CdI2-type cobaltous bromide by RPBE -> volume per atom 32.9 Å³/atom
CsCl-type TiRu by optB86b-vdW -> volume per atom 14.3 Å³/atom [lab value: volume 14.47 Å³/atom (diffraction)]
Zr-Co compound Zr2Co (No. 140) by DFT-PBEsol -> volume per atom 17.7 Å³/atom [lab value: volume 18.62 Å³/atom (diffraction)]
olivine-type Cd2GeO4 (Pnma) by LAK -> volume per atom 14.2 Å³/atom [lab value: volume 13.54 Å³/atom (diffraction)]
Li2SiO3 (dilithium metasilicate) (No. 36) by DFT (LDA) -> volume per atom 9.3 Å³/atom [lab value: volume 9.83 Å³/atom (298 K, diffraction)]
BiTeCl (bismuth tellurium chloride) (No. 186) by PBE0 -> volume per atom 36.1 Å³/atom
Nb3Au (Pm-3n) by LAK -> volume per atom 18.5 Å³/atom [lab value: volume 17.56 Å³/atom (diffraction)]
Sc-Co compound Sc2Co (No. 140) by MACE-MPA-0 (a learned potential that was trained on PBE), at its own relaxed structure and not DFT's -> volume per atom 18.2 Å³/atom [lab value: volume 19.04 Å³/atom (diffraction)]